Crystal & Symmetry & Case & Method & Remark & Static dielectric constant & experimental value \\
\hline
ScRhZn$_4$ intermetallic & F$\bar{4}$3m & uniaxial strain ∥ [001]: +2.4% & GGA-PBEsol & doubtful & 61.6 & - \\
RbLiCdS$_2$ (rubidium lithium cadmium sulfide) & I$\bar{4}$m2 & - & GGA-PBEsol & - & 11.1 & - \\
zinc peroxide (ZnO$_2$) & Pa$\bar{3}$ & ε$_{biax}$ = +0.5% in the (110) plane & GGA-PBEsol & - & 10.7 & - \\
Au$_2$HgSiS$_2$Se$_2$ & C2 & - & r²SCAN & - & 8.5 & - \\
KVCl6 & F-43m & - & GGA-PBEsol & doubtful & 10.2 & - \\
BaCdOPo & P63mc & +1.5% biaxial strain in the (10-10) plane & GGA-PBEsol & doubtful & 14.8 & - \\
AcSeBr & P4/nmm & - & GGA-PBEsol & - & 13.1 & - \\
BaSrAsBr & R3m & - & GGA-PBEsol & doubtful & 14.1 & - \\
Mg2BeS3 & Cc & +1.5% shear strain between [010] and [001] & GGA-PBEsol & - & 7.3 & - \\
lithium hydrogen sulfide (LiHS) & Ama2 & - & GGA-PBEsol & - & 5.3 & - \\
MgCdZn$_2$S$_4$ (magnesium cadmium zinc sulfide) & I$\bar{4}$2m & uniaxial strain ∥ [110]: +1.5% & GGA-PBEsol & - & 8.7 & - \\
CaIn2SnO6 & R3 & +1.5% biaxial strain in the (10-10) plane & GGA-PBEsol & - & 12.7 & - \\
cesium nitrate (CsNO$_3$) & Pmmn & - & GGA-PBEsol & - & 6.9 & CsNO3 (phase not stated): static permittivity 8.3 (single crystal, along c, 298 K, at 500 kHz) \\
In3Al2N5 & Imm2 & - & GGA-PBEsol & doubtful & 11.6 & - \\
Li$_2$PdH$_6$ (lithium palladium hydride) & Fm$\bar{3}$m & - & r²SCAN & - & 12.2 & - \\
Ag2MgHgF6 & R-3 & - & r²SCAN & - & 16.1 & - \\
magnesium pyrovanadate (Mg$_2$V$_2$O$_7$) & P$\bar{1}$ & uniaxial strain ∥ [100]: +0.8% & GGA-PBEsol & - & 12.6 & unstrained Mg2V2O7 (P-1): static permittivity 10.5 (polycrystal, microwave dielectric measurement) \\
CdMg2Te3 & Imm2 & - & r²SCAN & - & 8.2 & - \\
LiInSSe & I2$_1$2$_1$2$_1$ & uniaxial strain ∥ [100]: +1.5% & GGA-PBEsol & - & 8.6 & - \\
Cs$_2$TlVSe$_4$ (cesium thallium vanadium selenide) & I$\bar{4}$2m & external pressure of 0.5 GPa & r²SCAN & - & 11.1 & - \\
Sc$_4$N$_2$O$_3$ & C2/m & - & GGA-PBEsol & - & 22.1 & - \\
Tl2ThSnS4 & P2/m & - & GGA-PBEsol & doubtful & 41.8 & - \\
AcLuO2Se & C2/m & - & r²SCAN & - & 14.4 & - \\
Mg$_2$YNbO$_6$ (magnesium yttrium niobium oxide) & R3 & - & GGA-PBEsol & - & 18.1 & - \\
Ru3As7P5 & P1 & +3% uniaxial strain along [010] & r²SCAN & doubtful & 21.9 & - \\
NaK$_3$Br$_4$ (sodium potassium bromide) & Cmmm & - & GGA-PBEsol & - & 6.3 & - \\
Y$_3$ScO$_6$ (yttrium scandium oxide) & R$\bar{3}$ & - & GGA-PBEsol & - & 13.8 & - \\
K$_2$ZnGeO$_4$ & I$\bar{4}$ & in the unit cell of K$_2$CdGeO$_4$ & GGA-PBEsol & - & 17.3 & - \\
Tl2PdCl3Br & Amm2 & +1.6% uniaxial strain along [001], other dimensions held & GGA-PBEsol & - & 13.3 & - \\
Cs$_4$Pt$_2$S$_2$TeSe & Cm & external pressure of 2 GPa & r²SCAN & - & 8.7 & - \\
Mg$_4$SeTe$_3$ & I$\bar{4}$2m & +1.6% (001) biaxial strain, out-of-plane dimension fixed & r²SCAN & - & 7.4 & - \\
Ba$_5$Ta$_4$O$_{15}$ (barium tantalum oxide) & P$\bar{3}$m1 & ε$_{biax}$ = +1% in the (0001) plane & r²SCAN & - & 48.0 & unstrained Ba5Ta4O15 (P-3m1): static permittivity 28 (ceramic, at 5.55 GHz) \\